Computed values

When fluorite-type CoSi2 in Fm-3m (+6.75% shear strain between [110] and [001]) is calculated with HSE03, the lowest zone-center optical phonon frequency (negative if imaginary) is 318.5 1/cm.
When MoZn3 in Pmm2 (on the lattice of MoPd3) is calculated with DFT (PBEsol), the D(E) averaged from about 0.2 eV below to about 0.2 eV above EF is 0.385 states/eV per atom, the mean magnitude of the group velocity on the Fermi surface is 4.311 10⁵ m/s, the isotropically averaged Drude plasma energy is 3.855 eV and the product of resistivity and electron mean free path, averaged over directions is 16.54 10⁻¹⁶ Ω m².
We ran DFT (r2SCAN) on AgZnPO4 in I-4 (+1.6% biaxial strain in the (001) plane, other dimensions held) (remark: without LO-TO splitting) and found that its maximum zone-center phonon frequency (no LO-TO splitting) is 1004 1/cm.
When hexagonal close-packed Ba (started as Cmcm) is calculated with OFR2 (remark: doubtful), the mean magnitude of the group velocity on the Fermi surface is 2.323 10⁵ m/s.
We ran hybrid DFT (HSE06) on AuSO4 in I-4 and found that its volume is 14.1 Å3/atom. Experimentally, AuSO4 (Pbca) has a volume of 14.71 Å³/atom (diffraction).
When Na2FrAsS4 in I-42m is calculated with DFT (r2SCAN), the formation enthalpy is -0.96 eV per atom.
We ran DFT (LDA) on TaLi3Se4 in P-43m and found that its volume is 28.1 Å3/atom.
When LiSr2O2Br in R-3m is calculated with DFT (PBEsol), the formation enthalpy is -2.38 eV per atom.
We ran DFT (r2SCAN) on zinc-blende HgSe in F-43m and found that its volume is 29.7 Å3/atom. As measured, it has a volume of 27.98 Å³/atom (diffraction).
When Zn3Hg3Se4Te2 in Cm (at 1.5 GPa) is calculated with PET-OMat-S+D3(BJ) (machine-learned potential) (remark: without LO-TO splitting), the maximum zone-center phonon frequency (no LO-TO splitting) is 218 1/cm.
We ran PET-MAD-S 1.6 (machine-learned potential) on ZnTiGa2 in P4/mmm (on the lattice of MgTiGa2) (remark: without LO-TO splitting) and found that its maximum zone-center phonon frequency (no LO-TO splitting) is 222 1/cm.
When MgHgCd2S4 in Pmm2 is calculated with DFT (PBEsol), the electron effective mass m* is 0.13 m₀.